Calculated properties

monoclinic GaScSi2O7 (space group #5) by SevenNet-l3i5 (machine-learned potential) -> bulk modulus 157 GPa
Ge3C (space group P-4m2) by PBEsol -> bulk modulus 106 GPa
trigonal InGa3Te2Se2 (space group #156) by r2SCAN+D3(BJ)-ATM -> bulk modulus 26 GPa
orthorhombic GaVO4 (space group #65) by PBE -> bulk modulus 176 GPa
orthorhombic InTe (space group #58) by LDA -> bulk modulus 32 GPa [experimental value: InTe (I4/mcm): bulk modulus = 28.7 GPa (high-pressure diffraction)]
tetragonal CuScSe2 (space group #122) by PET-OMat-S (machine-learned potential) -> bulk modulus 58 GPa
cubic perovskite BaNbO3 by vdW-DF-cx -> bulk modulus 183 GPa
MnCdPI (space group P3m1) by PET-OMat-S (machine-learned potential) -> bulk modulus 39 GPa
rhombohedral LaBiFe2O6 (space group #146) by CHGNet 0.3.0 (machine-learned potential) -> bulk modulus 90 GPa
hexagonal PtAu (space group #187) by SevenNet-l3i5 (machine-learned potential) -> bulk modulus 195 GPa
tetragonal FeCo2Mn2 (space group #139) by MACE-MPA-0 (machine-learned potential) -> bulk modulus 155 GPa
cubic HfTa3C4 (space group #221) by PET-OMat-S (machine-learned potential) -> bulk modulus 290 GPa